{"formula": "NaLaHg2Ti4O12", "sg": "Imm2", "xc": "r²SCANh", "theoretical direct band gap [eV]": 3.04, "theoretical SOC-corrected band gap [eV]": 2.98, "calculated density [g/cc]": 6.91, "energy above the convex hull of competing phases [meV atom⁻¹]": 26}
{"formula": "LiVO3 (lithium metavanadate)", "sg": "R-3, no. 148", "xc": "HSE06", "theoretical direct band gap [eV]": 4.10, "observed": "LiVO3 (C2/c): band gap 3.1 eV (powder, 295 K, diffuse reflectance)"}
{"formula": "orthorhombic zinc silicon nitride", "sg": "Pna21, no. 33", "xc": "r²SCAN", "theoretical direct band gap [eV]": 4.18}
{"formula": "(NO)(PF6) (nitrosyl hexafluorophosphate)", "sg": "Pc, no. 7", "xc": "HSE06", "theoretical direct band gap [eV]": 4.67}
{"formula": "Cs2O (dicesium oxide)", "sg": "Pn-3m, no. 224", "xc": "HSE06", "theoretical direct band gap [eV]": 0.60, "theoretical SOC-corrected band gap [eV]": 0.58, "observed": "Cs2O (R-3m): smallest direct gap 2.2 eV (powder, 4.2 K, optical absorption), band gap 2.1 eV (n-type, approximate)"}
{"formula": "Cu2Ti3Nb2O12", "sg": "P21/c", "xc": "HSE06", "theoretical direct band gap [eV]": 2.02, "calculated density [g/cc]": 4.68, "energy above the convex hull of competing phases [meV atom⁻¹]": 31}
{"formula": "MgTe (magnesium telluride)", "sg": "P63/mmc, no. 194", "xc": "HSE06", "theoretical direct band gap [eV]": 2.18, "observed": "MgTe (F-43m): band gap 3.6 eV"}
{"formula": "Al2Os2RuGe3", "sg": "P-4n2, no. 118", "xc": "HSE06", "theoretical direct band gap [eV]": 1.08}
{"formula": "BiInCsSb3", "sg": "Pnma, no. 62", "xc": "HSE06", "theoretical direct band gap [eV]": 0.65}
{"formula": "AlTe", "sg": "P-3m1", "xc": "HSE06", "theoretical direct band gap [eV]": 2.19, "theoretical SOC-corrected band gap [eV]": 1.44}
{"formula": "Ga3InSb4", "sg": "P-43m, no. 215", "xc": "HSE06", "theoretical direct band gap [eV]": 0.44, "observed": "Ga0.75In0.25Sb (alloy, F-43m): band gap 0.5 eV (polycrystal, 300 K, electrical and optical)"}
{"formula": "Ga4Ge2As4H5BrCl4", "sg": "P3m1, no. 156", "xc": "HSE06", "theoretical direct band gap [eV]": 1.37, "theoretical SOC-corrected band gap [eV]": 1.25}